Simulation summary

Calculations on FrVTe2 (C2/c) with v2-sregTM yield a net moment of 0.50 μB/atom.

With r²SCAN, we obtain for the (1 1 0) Hf₂NiC surface (Cmcm) (slab thickness = 6.5 Å) a surface energy of 2.69 J/m2.

Calculations on the (100) surface of Ge5Si3C2 (Imm2) (5.4 Å film) with r²SCAN (remark: doubtful: the cells may differ in a second way, such as a distortion that only some of them made, so their differences needn't come from the stated change) yield a surface energy of 1.22 J/m2.

With HSEsol, we obtain for the (1 1 1) IrPt₃ surface (Pm-3m) (slab thickness = 13.5 Å) a work function of 5.84 eV.

Calculations on W2Au10ZnPd3 (Amm2) with r²SCAN yield a density of 17.04 g/cm³, a mean distance to the nearest neighbour of 2.742 Å, a lattice constant a of 5.974 Å, a lattice constant b of 7.901 Å, a lattice constant c of 11.24 Å and a mean distance from Pd to its 12 nearest neighbours of 2.871 Å.

With HSE, we obtain for the (11-20) RuCoPbO₆ surface (P312) (slab thickness = 5.0 Å) a largest spin moment on one atom of 2.063 μB.

With GGA-PBEsol, we obtain for Cu₂In₂S₃Te (C2) a bulk modulus of 68 GPa.

With HSE, we obtain for the (0 0 1) Pd₃Ag₂Sn surface (P2/m) (slab thickness = 13.9 Å) a theoretical band gap of 0.00 eV.

Calculations on Sb substituting for Mo in MoAl5 (C2/c) (1 in 6) with SOGGA11 yield a density of states within about 0.4 eV of the Fermi level of 0.369 states/eV per atom.

With HSE, we obtain for the (0 1 0) Ag₂SnSe₂Te surface (Cmc2₁) (slab thickness = 7.5 Å) an electron affinity of 4.09 eV.

With r²SCAN, we obtain for the (1 1 0) PdCd surface (P4/mmm) (slab thickness = 10.6 Å) a mean distance to the nearest neighbour of 2.794 Å, a distance between the film's outermost nuclei of 8.833 Å and a shortest distance between two atoms of 2.737 Å.

As measured, undoped AgAlO2 (Pna21) has a band gap of 2.8 eV (powder). With r²SCAN, we obtain for a Cr atom occupying an Ag lattice site in AgAlO₂ (P6₃/mmc) (1 out of 8) a theoretical widest gap near the Fermi level of 0.253 eV and a theoretical gap between filled and empty levels of 0.253 eV.

Calculations on a Hf atom occupying a Zr lattice site (site 1 of 2) in Zr₃MoRu₂Si₃ (Cm) (1 out of 9) with r²SCAN yield a substitution energy of 0.04 eV.

With MACE-MPA-0 (machine-learned potential), we obtain for CoNi₂B (Cmcm) a lowest optical phonon at the zone centre (negative if imaginary) of 112.3 cm⁻¹.

Calculations on BaIr₂In₅ (Immm) with r²SCAN yield a volume of 24.4 Å³/atom.

Calculations on the (11-20) Mg₄IrPtAl₂ surface (P-6m2) (slab thickness = 8.6 Å) with HSE yield a density of states within about 0.2 eV of the Fermi level of 0.458 states/eV per atom.

Calculations on YPt₅Al₂ (I4/mmm) with GGA-PBEsol yield an energy of formation of -1.07 eV/atom.

Calculations on In₄PbGe₃Te₄ (Pm) with r2SCAN+D3(BJ) yield a density of 5.881 g/cm³, a mean distance to the nearest neighbour of 2.685 Å, a lattice constant a of 7.439 Å, a lattice constant b of 4.281 Å, a lattice constant c of 12.61 Å and a β of the conventional cell of 101.4 °.

Experiment gives V2O3 (R-3c) a volume of 9.91 Å³/atom (diffraction). Calculations on karelianite (V₂O₃) with GGA-PBEsol (remark: doubtful) yield a volume of 9.4 Å³/atom.

Experiment gives GaP (F-43m) a volume of 20.24 Å³/atom (diffraction). With GGA-PBEsol, we obtain for GaP (P42/mnm) a volume of 21.2 Å³/atom.

With GGA-PBEsol, we obtain for BaPt₂GeBi (P2₁/m) (remark: without LO-TO splitting) a top optical phonon of 215 cm-1.

With GGA-PBEsol, we obtain for Ba₄N₂HBr (R-3m) an elastic Debye temperature of 216.0 K.

Calculations on the (100) surface of LuHOSe (P21/m) (10.1 Å film) with GGA-PBEsol yield an ionization energy of 5.17 eV.

Calculations on Rb2SnBrCl5 (I4mm) with PET-OMat-S+D3(BJ) (machine-learned potential) yield a bulk modulus of 15 GPa.

Calculations on the (010) surface of BaCaSi (Pnma) (10.0 Å film) with r2SCAN+D3(BJ)-ATM yield a surface energy of 0.79 J/m2.

Calculations on a Te atom occupying an As lattice site (site 1 of 2) in B₄PAs₂Sb (Cm) (1 out of 12) with GGA-PBEsol yield a substitution energy of 2.24 eV.

Calculations on the (110) surface of CaMgAuAl (C2/m) (8.1 Å film) with DFT-LDA yield a work function of 4.06 eV.

With DFT-LDA, we obtain for the (11-20) surface of Cd2In2O5 (R3m) (3.5 Å film) an ionization energy of 6.13 eV.

With HLE16, we obtain for the (0 1 0) KSnH surface (P2₁/m) (slab thickness = 11.4 Å) a theoretical smallest direct gap of 0.553 eV.

Calculations on LaPt₂Ga (Pnma) with DFT-LDA yield a density of states within about 0.4 eV of the Fermi level of 0.519 states/eV per atom.

With GGA-PBEsol, we obtain for FeCo₅ (P4/mmm) a net moment of 1.75 μB/atom.

Calculations on a Hg atom occupying an In lattice site (site 1 of 3) in Sc₂In₃GaN₆ (P3m1) (1 out of 9) with r²SCAN yield a lattice constant a of 3.234 Å, a lattice constant c of 15.68 Å, a mean distance from the doped site to its 6 nearest neighbours of 2.427 Å and a change in volume per atom of 0.878 %.